First-principles data

intermetallic NiIn2 in I4/mcm, tetragonal; HSE06; mean atomic volume 18.6 Å3/atom
Ga4BSb5 in Imm2, orthorhombic; r2SCAN; mean atomic volume 26.4 Å3/atom
stannite-type CZGSe; PET-OMat-S (machine-learned potential); mean atomic volume 22.5 Å3/atom; vs expt.: volume = 21.73 Å³/atom (diffraction)
InSbSSe2 in P3m1, trigonal; LDA; mean atomic volume 24.3 Å3/atom
ordered SnSe0.6Te0.4 in C2/m, monoclinic; PBEsol; mean atomic volume 28.1 Å3/atom
Al4PAsSb2 in R3m, rhombohedral; CAM-B3LYP+SOC; mean atomic volume 25.3 Å3/atom
YTiBr2Cl4 in P1, triclinic; LDA; mean atomic volume 24.7 Å3/atom
intermetallic Nb2Mn3Sn in R-3m, rhombohedral; BLYP; mean atomic volume 15.8 Å3/atom
scandium tungsten oxide Sc3WO in Pm-3m, cubic; PBEsol; mean atomic volume 16.0 Å3/atom
ordered CdSe0.25Te0.75 in I-42m, tetragonal; PET-OMAD-S (machine-learned potential); mean atomic volume 32.6 Å3/atom
InGeSbSe4 in R3m, rhombohedral; rVV10; mean atomic volume 26.5 Å3/atom
YFBr2 in Immm; SevenNet-l3i5+D3(BJ) (machine-learned potential); mean atomic volume 28.0 Å3/atom
Sc4SiSe3 in I4/mmm, tetragonal; LDA; mean atomic volume 19.2 Å3/atom
CaPd2SiAs in Fmm2, orthorhombic; HISS; mean atomic volume 17.8 Å3/atom
Ge3Si5 in P-4m2; PET-OMat-S (machine-learned potential); mean atomic volume 21.5 Å3/atom
Co6Zn3Si2Ge in Cmmm, orthorhombic, +2% biaxial strain in the (001) plane; r2SCAN+SOC; mean atomic volume 11.2 Å3/atom